Calculations on AsOYZn [P4/nmm, tetragonal] with HSE06 hybrid DFT yield a calculated least direct gap of 1.81 eV and a calculated band gap with spin-orbit coupling of 1.71 eV. Experiment gives it a band gap of 1.9 eV (optical).
With r2SCANh, we obtain for Bi$_{17}$InO$_{36}$Sc$_6$ [P1, triclinic] a calculated least direct gap of 3.48 eV, a calculated band gap with spin-orbit coupling of 3.19 eV, a density of 7.86 g/cm³ and an energy above competing phases of 72 meV/atom.
With HSE06 hybrid DFT, we obtain for O$_5$Sc$_2$Ti [Pnma, orthorhombic] a calculated least direct gap of 5.20 eV.
With HSE06 hybrid DFT, we obtain for RaSe2S [P-421m] a calculated least direct gap of 2.07 eV and a calculated band gap with spin-orbit coupling of 1.86 eV.
Calculations on Al$_2$MnSi [P4$_2$/mnm, tetragonal] with r2SCAN meta-GGA yield a calculated least direct gap of 0.57 eV.
With HSE06 hybrid DFT, we obtain for beta-lithium metatitanate a calculated least direct gap of 4.96 eV.
Calculations on CaO$_3$Pt [Cmcm, orthorhombic] with HSE06 hybrid DFT yield a calculated least direct gap of 3.22 eV.
Calculations on Tl2BaO2 [R-3m] with HSE06 hybrid DFT yield a calculated least direct gap of 2.58 eV.
Calculations on AgCuCdSiSe4 [Pc] with HSE06 hybrid DFT yield a calculated least direct gap of 1.50 eV.
With HSE06 hybrid DFT, we obtain for O$_5$Sc$_2$Zr [Pnma, orthorhombic] a calculated least direct gap of 4.59 eV and a calculated band gap with spin-orbit coupling of 4.59 eV.
With HSE06 hybrid DFT, we obtain for Mo$_4$O$_{11}$Y$_4$ [Pbam, orthorhombic] a calculated least direct gap of 0.73 eV and a calculated band gap with spin-orbit coupling of 0.71 eV.
With r2SCAN meta-GGA, we obtain for bismuthyl nitrate [Aem2, orthorhombic] a calculated least direct gap of 3.43 eV.
Calculations on Al$_2$B$_2$BaO$_7$ [R32, rhombohedral] with HSE06 hybrid DFT yield a calculated least direct gap of 6.42 eV, a density of 3.02 g/cm³ and an energy above competing phases of 2 meV/atom. Experimentally, it has an optical gap of 6.19 eV.
Calculations on ordered LaSe$_{1.75}$S$_{0.25}$ [P1, triclinic] with HSE06 hybrid DFT yield a calculated least direct gap of 1.31 eV.
With HSE06 hybrid DFT, we obtain for CCsEr$_6$I$_{12}$ [R$\bar{3}$, rhombohedral] (remark: 4f levels left out) a calculated least direct gap of 0.98 eV and a calculated band gap with spin-orbit coupling of 0.97 eV.
Calculations on ErTiO3Br [C2/m] with HSE06 hybrid DFT (remark: 4f levels left out) yield a calculated least direct gap of 4.23 eV and a calculated band gap with spin-orbit coupling of 4.11 eV.
Calculations on defect chalcopyrite cadmium indium selenide [I$\bar{4}$, tetragonal] with HSE06 hybrid DFT yield a calculated least direct gap of 1.85 eV and a calculated band gap with spin-orbit coupling of 1.71 eV. In experiments on it, the smallest direct gap is 1.49 eV (β, absorption edge) and the band gap is 1.3 eV (β, indirect, absorption edge).
Calculations on O$_4$RhTa [I4$_1$md, tetragonal] with HSE06 hybrid DFT yield a calculated least direct gap of 2.76 eV and a calculated band gap with spin-orbit coupling of 2.72 eV.
Calculations on spinel ZnFe2O4 [Fd-3m] with HSE06 hybrid DFT yield a calculated least direct gap of 2.93 eV, a density of 5.32 g/cm³ and an energy above competing phases of -4 meV/atom. As measured, it has a smallest direct gap of 2.33 eV (spinel, ceramic, optical, partially inverted spinel, diffuse reflectance) and a density of 5.33 g/cm³ (spinel, X-ray density).
With HSE06 hybrid DFT, we obtain for Cu2ZnSnSe2S2 [Fmm2] a calculated least direct gap of 0.83 eV.
With r2SCANh, we obtain for SrSc2O4 [Cmcm] a calculated least direct gap of 4.32 eV, a density of 4.58 g/cm³ and an energy above competing phases of 34 meV/atom. Experimentally, SrSc2O4 (Pnma) has a density of 4.59 g/cm³.
With HSE06+D3, we obtain for SSeZr [P3m1, trigonal] a calculated least direct gap of 1.92 eV, a calculated band gap with spin-orbit coupling of 0.95 eV, a density of 4.96 g/cm³ and an energy above competing phases of 1 meV/atom. In experiments on SSeZr (alloy, P-3m1), the band gap is 1.32 eV (optical absorption).
Calculations on Cu2InBTe4 [I-4] with HSE06 hybrid DFT yield a calculated least direct gap of 1.67 eV and a calculated band gap with spin-orbit coupling of 1.32 eV.
Calculations on Bi$_2$S$_2$Se [Pnma, orthorhombic] with r2SCAN+rVV10 yield a calculated least direct gap of 1.56 eV.
Calculations on Ag$_3$RbTe$_2$ [C2/m, monoclinic] with r2SCAN+rVV10 yield a calculated least direct gap of 0.63 eV.
With HSE06 hybrid DFT, we obtain for CaP$_{10}$Si$_7$ [P1, triclinic] a calculated least direct gap of 1.70 eV.
With HSE06 hybrid DFT, we obtain for Mg2Ga2Te2S3 [P-3m1] a calculated least direct gap of 2.85 eV and a calculated band gap with spin-orbit coupling of 1.75 eV.
With HSE06+D3, we obtain for Ag2MgSiS4 [Pc] a calculated least direct gap of 3.39 eV, a density of 3.93 g/cm³ and an energy above competing phases of 16 meV/atom.
With HSE06 hybrid DFT, we obtain for Cd5OS4 [I-4] a calculated least direct gap of 1.74 eV and a calculated band gap with spin-orbit coupling of 1.73 eV.
With HSE06 hybrid DFT, we obtain for titanium oxide sulfate [Pnma, orthorhombic] a calculated least direct gap of 3.77 eV, a density of 2.78 g/cm³ and an energy above competing phases of -44 meV/atom. In the lab, TiO(SO4) (phase not stated) shows a density of 2.96 g/cm³.
With r2SCANh, we obtain for half-Heusler RuSbTa a calculated least direct gap of 2.70 eV, a calculated band gap with spin-orbit coupling of 1.32 eV, a density of 11.61 g/cm³ and an energy above competing phases of -159 meV/atom.
Calculations on MgInGaTe4 [I-4] with HSE06 hybrid DFT yield a calculated least direct gap of 2.16 eV.